Computed values

Crystal	Symmetry	Case	Functional	Remark	Result	expt.
yttrium indium oxide	R32	neutral vacant Y site (VY), 30-atom supercell, referenced to the pure elements	WC	doubtful: it includes the strain energy of another functional's geometry	E_form 13.74 eV	-
Cs2NiO2	I4/mmm	Ga at the Ni position (GaNi), 1 out of 5	PBEsol	-	total spin moment m_s of the cell 7 μB; highest spin magnetic moment among all atomic sites 1.086 μB	-
CoNiBr4	C2/m	-	rev-vdW-DF2	-	ΔH_f -0.54 eV/atom	-
ordered Mg0.5Cd0.5S0.75Se0.25	Cmmm	-1% biaxial strain in the (010) plane, {001} in the parent tetragonal cell	HSE06	-	computed widest band gap in the vicinity of the Fermi level 0.976 eV; computed energy gap between occupied and unoccupied states 0.976 eV	-
monoclinic aluminum niobate (001) surface	-	thickness t = 12.4 Å	PBE	-	surface energy per unit area 0.67 J/m2	-
GeSSe	P3m1	ultrathin sheet, 3 layers thick	RPBE+D3	doubtful	WF 5.38 eV	-
yttrium orthoaluminate (11-20) surface	R-3c	thickness t = 5.3 Å	r2SCAN	-	ionization energy 6.57 eV	-
ordered In0.5Ga0.5N (100) surface	Pmn2_1	thickness t = 6.8 Å	HSE06@PBE	-	computed band gap E_g 1.79 eV	In0.5Ga0.5N (alloy, wurtzite, P63mc): band gap = 1.75 eV (film, 295 K, optical absorption)
ordered Mg0.25Zn0.75O (11-20) surface	P3m1	thickness t = 4.9 Å	PBEsol	-	ionization energy 5.85 eV	-
ordered AuMg0.5Zn0.5Pt4	Cm	-	PBE	-	near-Fermi-level density of states (DOS, window half-width ≈ 0.4 eV) 0.714 states/eV per atom	-
FeB-type titanium monosilicide	Pnma	-	PBE	-	average volume per atom 14.9 A^3/atom	-
MoCrC2 (10-10) surface	P-3m1	thickness t = 9.7 Å	PBE	doubtful: it includes the strain energy of another functional's geometry	surface energy per unit area 2.12 J/m2	-
tetragonal BaTiO3	P4mm	-	PBEsol	-	Γ-point frequency of the computational cell's topmost phonon branch 759.5 cm^-1	-
hafnon (hafnium silicate)	-	(110) surface plane, thickness t = 7.0 Å	HSE06@PBE	-	ionization energy 9.13 eV	-
L10 PdPt	-	-	LAK	-	near-Fermi-level density of states (DOS, window half-width ≈ 0.4 eV) 1.535 states/eV per atom; ΔE_mix vs. Fm-3m Pd and Fm-3m Pt -40.78 meV/atom	-
ordered Ba0.5Sr0.5HfO3	P4/mmm	-	r2SCAN	-	average volume per atom 14.3 A^3/atom	-
InAl5N6	P3m1	C substituting for N (site 4 of 6), 5.56% C	PBEsol	-	total spin moment m_s of the cell 1.001 μB; highest spin magnetic moment among all atomic sites 0.249 μB	-
ThAg2 (11-20) surface	P6/mmm	thickness t = 12.0 Å	PBEsol	-	near-Fermi-level density of states (DOS, window half-width ≈ 0.2 eV) 1.014 states/eV per atom	-
α-lithium aluminum oxide	R-3m	neutral vacant O site (VO), 28-atom supercell, referenced to the pure elements	SCAN	doubtful: it includes the strain energy of another functional's geometry	E_form 7.51 eV	-
HfZrTiN3	I4mm	neutral N vacancy (next to 4 Hf, 1 Ti and 1 Zr), 30-atom cell, from the pure elements	PET-MAD-S 1.6 (machine-learned potential)	-	E_form 3.38 eV	-
C49 hafnium disilicide (100) surface	Cmcm	thickness t = 9.1 Å	PBEsol	-	surface energy per unit area 2.14 J/m2	-
lithium thiogallate (11-20) surface	P3m1	thickness t = 15.2 Å	r2SCAN	-	ionization energy 6.07 eV	-
double perovskite Cs2AgInF6	Fm-3m	O at the F position (OF), dopant: O, 8.33%	vdW-DF2	-	computed widest band gap in the vicinity of the Fermi level 1.647 eV; computed energy gap between occupied and unoccupied states 0.000 eV	-
half-Heusler ScNiSb	F-43m	(110) surface, 14.9 Å film	PBE0	-	ionization energy 4.26 eV	-
cobalt aluminide (10-11) surface	R-3m	thickness t = 7.0 Å	MEAM (force field)	-	surface energy per unit area 1.35 J/m2	-
pyrite-type ZnSe2	Pa-3	(110) surface, 8.8 Å film	PBEsol	-	ionization energy 5.19 eV	-
Pb3CdSe2Te2	R3m	-	PBEsol	-	unit cell dimension a 4.358 Å; unit cell dimension c 42.42 Å	-
ordered Mg0.5Zn0.5O (11-20) surface	P-6m2	thickness t = 7.0 Å	PBE	-	ionization energy 4.76 eV	-
AlPN2	C2/m	sheet, 2 layers	PW91	-	computed lowest direct bandgap 1.893 eV	-
rutile titanium dioxide (100) surface	P4_2/mnm	thickness t = 9.2 Å	HSE06	-	computed band gap E_g 3.97 eV	bulk TiO2 (rutile, P42/mnm): band gap = 3.1 eV
Ga2AlSb3	Imm2	-	PBE	-	unit cell dimension a 4.405 Å; b-axis length 13.20 Å; unit cell dimension c 6.210 Å; mass per unit volume 4.892 g/cm^3; mean nearest-neighbor separation 2.691 Å; minimum nearest-neighbour distance 2.689 Å	-
platinum dibismuthide	I4/mmm	-	PBE	-	lowest q = 0 optical phonon frequency ν_opt (minus sign if imaginary) 33.38 cm^-1	-